First-principles data

r2SCAN+rVV10 predicts that a sheet of WSSe in #164 (2-layer) (remark: doubtful) has an ionization potential of 4.54 eV.
rVV10 predicts that NaGeN in #186 has a calculated band gap of 1.44 eV.
PBEsol predicts that KCu3S2(100) in #12 (19.8 Å slab) has a surface energy of 0.53 J/m².
PBE gives TiV4Si3 in I4/mcm a volume of 13.4 Å³ per atom.
PBEsol gives a neutral P vacancy (site 3 of 6) in Al5InGa2P6As2 in P1 (32-atom cell) a calculated gap between filled and empty levels of 0.000 eV.
PBE+D3(BJ) predicts that a sheet of Mo2S3Se in #8 (1 ML) has a cleavage energy of 0.54 J/m².
optB88-vdW predicts that a sheet of LiNH2O3 in #14 (2-layer) (remark: doubtful) has a hole mass (harmonic mean over directions) of 3.829 m_e.
r2SCAN predicts that iron diantimonide(010) in #58 (12.9 Å slab) (remark: doubtful: it includes the strain energy of another functional's geometry) has a surface energy of 1.11 J/m².
PBE gives a neutral vacant niobium site in B1 niobium carbide (32-atom simulation cell) a mean outward shift of the defect site's first shell of neighbours of 0.015 Å and a largest shift of a host atom of 0.061 Å.
PET-OMAD-S (machine-learned potential) predicts that Sn3Si in P3m1 has a volume of 30.6 Å³ per atom.
PET-OMAD-S (machine-learned potential) gives Pb6TeSe2S3 in #12 a bulk modulus of 48 GPa.
rev-vdW-DF2 gives In in I4/mmm a volume of 27.3 Å³ per atom. In the lab, it shows a volume of 25.49 Å³/atom (diffraction).